Simulation summary

With PBEsol, we obtain for tetragonal Rb2AuH5 [I4mm] (remark: doubtful) a hole mass (harmonic mean over directions) of 2.408 m_e. Calculations on trigonal Ga5AlSb6 [P3m1] with PET-OMAD-S+D3(BJ) (machine-learned potential) yield a formation energy of -0.1 eV per atom. With HSE06, we obtain for rhombohedral ordered Sr0.5Ca0.5BiO3 [R3] a computed band gap of 3.4 eV. With PBEsol, we obtain for monoclinic RbBaBO3 [C2/m] (remark: doubtful) a hole mass (harmonic mean over directions) of 3.923 m_e. With MEAM (force field), we obtain for Nb5Fe [P4/mmm] (+1.6% biaxial strain in the (001) plane) a volume of 17 Å³ per atom. With r2SCAN+SOC, we obtain for CaIn2SnO6 [R3] (at 6 GPa) a computed band gap of 2.6 eV. Calculations on CaSb2S3O [Cm] with DD-r2SCANH yield a computed band gap of 2.6 eV. With HISS, we obtain for tetragonal ZrTi2TaGe2 [P4mm] a density of states within about 0.2 eV of the Fermi level of 0.485 states/eV per atom. Calculations on monoclinic MgCrO4 [P21/c] with r2SCAN yield a volume of 24 Å³ per atom. In experiments on MgCrO4 (Cmcm), the volume is 11.78 Å³/atom (diffraction). With r2SCAN+rVV10, we obtain for Zr3AgZn2 [P4/mmm] (-0.8% biaxial strain in the (001) plane) a volume of 19 Å³ per atom. Calculations on trigonal TaVSiC3 [P3m1] with r2SCAN (remark: without LO-TO splitting) yield a highest zone-center phonon frequency of 764 cm⁻¹. Calculations on TaNi6Cd [P4/mmm] with MACE-MPA-0 (machine-learned potential) yield a bulk modulus of 178 GPa. Calculations on PbAl2S4 [I422] with GW (G0W0@HSE06) yield a computed smallest direct gap of 3.380 eV. With r2SCAN, we obtain for Li2PtH6 [Fm-3m] a volume of 8 Å³ per atom. Calculations on trigonal ZrV2S3Se3 [P3m1] with r2SCAN+D3(BJ) yield a density of states within about 0.2 eV of the Fermi level of 0.366 states/eV per atom, a spin polarisation near the Fermi level of 81.98 % and a largest spin moment on one atom of 1.311 μB. Calculations on cubic TiRu4Pt [F-43m] with HSE06 (remark: doubtful: it includes the strain energy of another functional's geometry) yield a formation energy of 0.1 eV per atom.